Task: estimate the r2SCAN result for Heusler TiCo2Sn (Fm-3m).
Answer: formation enthalpy -0.4 eV atom⁻¹
As measured, it has a formation enthalpy of -154 kJ/mol (powder, 298 K, high-temperature direct synthesis calorimetry).